DFT results

monoclinic ordered Co$_{2}$Ge$_{0.25}$Si$_{0.75}$ (space group Pm)
functional: DFT (PBEsol)
calculated band gap E$_{g}$: 0.00 eV

ScTaO4 (space group Cmmm)
functional: DFT (r2SCAN)
calculated lowest direct band-gap energy E$_{dir}$: 2.790 eV

wurtzite zinc selenide (space group P6$_{3}$mc)
functional: DFT (PBE)
single-crystal elastic constant C33: 111.7 GPa
single-crystal elastic constant C44: 22.61 GPa
Poisson's ratio (Hill): 0.296
isotropic aggregate V$_{P}$: 4.275 km/s
shear sound speed (polycrystalline): 2.303 km/s
Debye temperature Θ$_{D}$ from the average sound velocity: 266.6 K
experimental value: ZnSe (F-43m): longitudinal speed of sound = 4.58 km/s, transverse speed of sound = 2.46 km/s, Debye temperature = 276 K (calorimetric, T→0 limit from published cryogenic heat capacities); ZnSe (zinc blende, F-43m): Poisson's ratio = 0.28

tetragonal Nb$_{2}$ZrHfO$_{8}$ (space group P$\bar{4}$m2), ε$_{biax}$ = -1.5% in the (001) plane
functional: DFT (PBEsol)
remark: doubtful
electronic DOS in a window of about ±0.4 eV centered on the Fermi energy: 0.526 states/eV per atom